Calculated properties

[PET-OMAD-S (machine-learned potential)] pyrite-type PdAs2, P(As) defect, 1 in 16: substitution energy = -0.08 eV
[DFT (r2SCAN)] InGa3SbP3 [R3m]: hole mass (harmonic mean over directions) = 0.213 m_e, shear modulus (Hill average) = 42.76 GPa, Young's modulus (Hill average) = 106.9 GPa, highest zone-centre vibration of the computed cell = 337.1 cm⁻¹, energy of mixing from In4SbP3 and Ga4SbP3 in the P-43m structure = 21.14 meV/atom, Poisson's ratio (Hill average) = 0.250
[DFT (r2SCAN)] Hf5CP3N [Cm]: density of states within about 0.4 eV of the Fermi level = 0.313 states/eV per atom, energy of mixing from Hf5CN4 and Hf5CP4 in the I4/m structure = 130.0 meV/atom
[DFT (PBE)] TaRu [R-3m], (11-20)-oriented surface, 8.7 Å film: density of states within about 0.2 eV of the Fermi level = 1.074 states/eV per atom
[r2SCAN+D3(BJ)] BiSbSeTe2 [R3m]: calculated smallest direct gap = 0.185 eV
[DFT-LDA] γ′-Cu3Al, (001)-oriented surface, 13.7 Å film: work function = 4.60 eV
[DFT (PBE)] B2 PtAl [Pm-3m], (110) surface, 8.7 Å film (remark: doubtful: it includes the strain energy of another functional's geometry): surface energy = 0.88 J/m2
[SCAN] WS2O [P4/mmm] (remark: doubtful: it includes the strain energy of another functional's geometry): energy of mixing from WO3 and WS3 in the Pm-3m structure = -10.70 meV/atom
[PET-OMAD-S+D3(BJ) (machine-learned potential)] KNaTa2O6 [P4/mmm], W(Ta) defect, 1 in 6: substitution energy = 2.74 eV
[DFT (PBE)] TiN, (110)-oriented surface, 9.0 Å film: density of states within about 0.2 eV of the Fermi level = 0.406 states/eV per atom
[DFT (PBEsol)] Ti [P6/mmm]: lattice constant a = 4.506 Å, lattice constant c = 2.796 Å; vs observed: a = 4.625, c = 2.813 Å (ω, hP2, metastable, decompressed)
[DFT (PBE)] HfSnSSe3 [P3m1], neutral V(Se) defect (site 2 of 3), 24-atom cell, from the pure elements (remark: doubtful: it includes the strain energy of another functional's geometry): formation energy = 1.03 eV
[SevenNet-l3i5 (machine-learned potential)] K2MgH2F2 [I4/mmm]: shear modulus (Hill average) = 20.57 GPa, Young's modulus (Hill average) = 47.83 GPa, elastic constant C11 = 73.10 GPa, elastic constant C12 = 17.45 GPa, elastic constant C13 = 7.84 GPa, elastic constant C33 = 27.27 GPa
[DFT (r2SCAN)] wurtzite MgS, (10-10)-oriented surface, 3.5 Å film: calculated band gap = 4.25 eV
[SevenNet-0 (machine-learned potential)] ZrTiSi2 [Pmc21]: shear modulus (Hill average) = 66.01 GPa, Young's modulus (Hill average) = 171.7 GPa
[vdW-DF] Ti3IrSi4 [Pm] (remark: doubtful: the average over energy may be far from the value at the Fermi level itself, and can even change the other way): density of states within about 0.4 eV of the Fermi level = 0.556 states/eV per atom
[B3LYP] CuCrS2 [R3m], under +3% of biaxial strain in the (0001) plane (remark: doubtful): calculated widest gap near the Fermi level = 1.679 eV, calculated gap between filled and empty levels = 1.679 eV; vs observed: CuCrS2 (R3m): band gap = 0.83 eV (nanostructure, UV-vis-NIR absorption)
[DFT (PBEsol)] HfSi2, (001) film, about 9 Å thick: calculated band gap = 0.00 eV
[LAK] Hg2SiO4 [Fddd], freestanding sheet, 2 layers: ionization energy = 7.06 eV
[DFT (r2SCAN)] CsI [Fm-3m], (110)-oriented surface, 16.7 Å film (remark: doubtful: it includes the strain energy of another functional's geometry): surface energy = 0.16 J/m2
[hybrid DFT (HSE06)] RbBH4, slab cut parallel to the (001) plane, about 10 Å thick (on the ordered crystal's own axes), with Cl for the outermost H: ionization energy = 4.63 eV
[PBE+D3] Sb2S3 [R-3m], freestanding sheet, 3 layers: ionization energy = 5.38 eV
[DFT-LDA] CaF2-type NiSi2, (111)-oriented surface, 6.3 Å film: density of states within about 0.2 eV of the Fermi level = 0.462 states/eV per atom
[DFT (r2SCAN)] VCoB2 [I-4m2], (100)-oriented surface, 5.9 Å film: density of states within about 0.2 eV of the Fermi level = 0.661 states/eV per atom